* HfTiS4 in P-3m1, Sb-on-Hf substitution, dopant: Sb, 25%: HSE06 (remark: doubtful) net spin moment of the cell 0.499 μB, largest spin moment on one atom 0.084 μB
* GaAlN2 in Cm, (010) face, slab thickness = 4.7 Å: HSE06@PBE theoretical band gap 2.9 eV
* CuAu-ordered InGaSb2: LDA energy of mixing from InSb and GaSb in the F-43m structure 14.02 meV/atom
* InGaSSe in P3m1, As substituting for S (next to 3 In), 1 in 8: PBE+D3(BJ) substitution energy 2.1 eV
* MoP (molybdenum phosphide) in P3m1, neutral B interstitial, 36-atom supercell: PW91 density of states within about 0.4 eV of the Fermi level 0.363 states/eV per atom
* Al2GaAs3 in Imm2, (010) surface, 18.3 Å film: r2SCAN ionization energy 5.4 eV
* BN (boron nitride) in P-6m2, two-dimensional (2D) nanosheet, number of layers: 2: LDA cleavage energy 0.2 J/m²
* SrAgSeF in P4/nmm: PBE volume 21 Å³ per atom
* TiMo2 in Fmmm, (010) face, slab thickness = 11.4 Å: PBE surface energy 2.4 J/m²
* BiSb3Se3Te3 in Cm, two-dimensional (2D) nanosheet, number of layers: 2: SCAN electron affinity 4.7 eV
* ScSb3Se2Te4, two-dimensional (2D) nanosheet: PBEsol (remark: doubtful) electron affinity 4.1 eV
* Ta6C2N in P312: PBE density of states within about 0.2 eV of the Fermi level 0.315 states/eV per atom
* Nb5V2 in C2/m, (100) face, slab thickness = 13.9 Å: PBEsol density of states within about 0.2 eV of the Fermi level 1.308 states/eV per atom
* Li4Nb3Mn3Te2O16 in Cm, neutral Li-site vacancy (site 2 of 4), 28-atom supercell: PBEsol+U (remark: not the ground state) net spin moment of the cell 15 μB, largest spin moment on one atom 4.603 μB
* Ru (ruthenium metal) in Fm-3m, (001) face, slab thickness = 3.7 Å: PBE work function 4.7 eV; vs observed: Ru (P63/mmc): work function = 5.52 eV ((001) face)
* TiPt3, (111) surface slab, approximately 9 Å thick, with Pd on the outermost Pt sites: PBE work function 4.9 eV
* MgZnO2 in P3m1, (11-20) face, slab thickness = 9.8 Å: r2SCAN electron affinity 3.3 eV
* Ga5PAs4 in Cm, neutral P antisite on the As site (site 2 of 2), 30-atom supercell: r2SCAN theoretical widest gap near the Fermi level 1.225 eV, theoretical gap between filled and empty levels 1.225 eV; vs observed: undoped Ga5PAs4 (alloy, F-43m): band gap = 1.62 eV (300 K)
* CsCu2I3 in Cmcm, neutral Cs self-interstitial, 24-atom simulation cell, with respect to the elemental phases: LDA (remark: doubtful: it includes the strain energy of another functional's geometry) formation energy -0.5 eV
* FeNi3B4 in Pm, neutral O interstitial, 32-atom simulation cell, with respect to the elemental phases: r2SCAN (remark: doubtful: it includes the strain energy of another functional's geometry) formation energy 2.8 eV
* C15 YIr2 in Fd-3m, neutral Y vacancy, 24-atom cell, Ir-rich: r2SCAN formation energy 0.8 eV
* InGaBP3 in P3m1, (11-20) face, slab thickness = 7.5 Å: PBE+D3 ionization energy 5.1 eV
* PdCoIr2Si8 in Cmmm: LDA mean distance from Ir to its 8 nearest neighbours 2.440 Å
* BaSrZn2O2S2 in Amm2, (010) face, slab thickness = 3.9 Å: r2SCAN ionization energy 5.2 eV